1. YAgS₂ (C2): PET-OMAD-S+D3(BJ) (machine-learned potential) formation energy from the elements -1.46 eV per atom
2. La2YRhPd2Sn3 (Amm2): GGA-PBEsol near-Fermi-level density of states (DOS, window half-width ≈ 0.2 eV) 0.462 states/eV per atom, G_H 42.61 GPa, Young's modulus (Voigt–Reuss–Hill average) 112.1 GPa, Voigt-Reuss-Hill Poisson ratio ν_VRH 0.316, isotropic aggregate V_P 4.284 km s⁻¹, aggregate shear-wave velocity V_S 2.224 km s⁻¹
3. ordered Hf₀.₅Zr₀.₅SiO₄ (I4̄m2): MACE-MPA-0+D3(BJ) (machine-learned potential) V/N 11.0 Å3/atom
4. Y₃AlN (Pm3̄m), Si substitutional on Al (Si(Al)), substituted fraction x = 1/8: MACE-MPA-0 (machine-learned potential) substitution energy E_sub 0.07 eV
5. CoAsS (Pca21): PBEsol+U V/N 14.0 Å3/atom; vs observed: volume 14.49 Å³/atom (diffraction)
6. Zr₃Pt₂PdZn₃ (101̄0) surface (P6̄2m), 18.6-Å-thick slab: DFT-LDA near-Fermi-level density of states (DOS, window half-width ≈ 0.2 eV) 0.686 states/eV per atom
7. anti-ThCr2Si2-type Gd₂BiO₂ (100) surface, 7.7-Å-thick slab: PET-OMat-S (machine-learned potential) surface formation energy 0.74 J m-2
8. V₂SnO₆ (P3̄1m): r²SCAN near-Fermi-level density of states (DOS, window half-width ≈ 0.2 eV) 0.471 states/eV per atom, spin polarisation near the Fermi level 100 %, largest on-site spin moment 0.877 Bohr magnetons